First-principles data

crystal & space group & system & observed & functional & remark & result \\
\hline
CoVO4 & Cmmm & +2% biaxial strain in the (100) plane, other dimensions held & - & r²SCAN & - & average nearest-neighbor distance 1.885 Å; shortest center-to-vertex distance in the O coordination polyhedron 1.871 Å; maximum distance from O to its first-shell neighbors 1.938 Å \\
tetragonal Ba₂IrScO₆ & I4/mmm, #139 & - & - & GGA-PBEsol & - & electronic DOS in a window of about ±0.4 eV centered on the Fermi energy 0.556 states/eV per atom; max. atomic spin moment ms 0.000 Bohr magnetons \\
orthorhombic Au₆GaBi & Pmm2, #25 & - & - & MS0 & - & theoretical bandgap 0.00 eV \\
trigonal Sn₂ZnSb₂ & P3m1, #156 & - & - & GGA-PBEsol & - & electronic DOS in a window of about ±0.2 eV centered on the Fermi energy 0.464 states/eV per atom \\
hexagonal CoNiAs & P6̄2m, #189 & - & - & MACE-MPA-0 (machine-learned potential) & - & formation enthalpy -0.17 eV atom⁻¹ \\
trigonal Mg₄BC & P3m1, #156 & - & - & HSE12s & - & electronic DOS in a window of about ±0.4 eV centered on the Fermi energy 0.259 states/eV per atom \\
B5N4P & Imm2 & - & - & HSE & - & theoretical bandgap 1.42 eV \\
hexagonal strontium nickelate & - & +0.8% biaxial strain parallel to (112̄0) & - & r²SCAN & - & energy difference ΔE with respect to the unstrained lattice 1.178 meV atom⁻¹; mean in-plane stress σ∥ (positive = tensile) 1.967 GPa \\
HgCN2 & P21/c & - & - & rev-vdW-DF2 & - & orientationally averaged effective hole mass (harmonic average) 1.079 m_e \\
tetragonal Fe₇AlN₂ & P4/mmm, #123 & - & - & SCAN & doubtful & volume 10.8 A^3/atom \\
monoclinic MnCoPd₂Ni₂ & P2/m, #10 & - & - & HSE & doubtful & volume 13.6 A^3/atom \\
defect chalcopyrite manganese gallium selenide & - & - & volume 24.76 Å³/atom (diffraction) & N12 & - & volume 24.4 A^3/atom \\
cubic CO₂ (carbon dioxide) & Pa3̄, #205 & at p = 1 GPa & - & DD-RSH-CAM & - & theoretical direct band gap 12.54 eV \\
monoclinic SrSn₅Te₆ & C2/m, #12 & - & - & r²SCAN & - & CBM effective mass 0.14 m_e \\
Mn3FePt4 & P2/m & - & - & r²SCAN & - & theoretical bandgap 0.00 eV \\
rutile SnO2 & P42/mnm & - & band gap 3.7 eV (rutile) & PBE0 & - & theoretical bandgap 3.46 eV \\